Task: estimate the PET-MAD-S 1.6+D3(BJ) (machine-learned potential) result for pyrochlore La2Ti2O7 (space group Fd-3m) (+1% biaxial strain in the (110) plane).
Answer: volume per atom 13 Å³ per atom
When unstrained La2Ti2O7 (P21) is measured, the volume is 12.65 Å³/atom (diffraction).

Task: estimate the LDA result for HfC (space group P63/mmc) (started as NiAs type) (remark: doubtful: it includes the strain energy of another functional's geometry).
Answer: energy relative to the rock-salt phase 572.7 meV atom⁻¹

Task: estimate the GGA-PBE result for wurtzite magnesium oxide (space group P63mc, no. 186) (+2% biaxial strain in the (10-10) plane).
Answer: lattice parameter c 5.215 Å, density 2.700 g cm⁻³, ⟨d_NN⟩ 1.997 Å, shortest O–neighbor distance in the first coordination shell 1.997 Å, distance from oxygen to the furthest atom in its first coordination sphere 2.018 Å and ε_zz (z normal to the (10-10) plane) -1.875 %
In experiments on unstrained MgO (Fm-3m), the density is 3.58 g/cm³ (Irtran 5).

Q: What does GW (G₀W₀@PBE) give for Sn2PtS5Se (space group P3m1, no. 156)?
A: The calculated band gap is 1.1 eV.

Task: estimate the AM05 result for CsCoCl3 (cesium cobalt trichloride) (space group P63/mmc, no. 194) (spins alternating (0001) planes).
Answer: calculated band gap 0.0 eV

Q: What does WC give for Fe3Co2Pd5 (space group C2/m, no. 12) (+1.6% biaxial strain in the (100) plane)?
A: The density of states within about 0.2 eV of the Fermi energy is 0.945 states/eV per atom, the degree of spin polarisation around E_F is -69.02 % and the highest spin moment of any atom is 3.066 μB.

Task: estimate the GGA-PBEsol result for LiLu4AlS8 (space group F-43m, no. 216) (on the lattice of LiLu4AlSe8).
Answer: ⟨d_NN⟩ 2.559 Å and mean first-shell distance at the S site 2.591 Å

Task: estimate the MACE-MPA-0 (machine-learned potential) result for Hf2ZrNbSe8 (space group P-4m2, no. 115).
Answer: E_form -0.9 eV/atom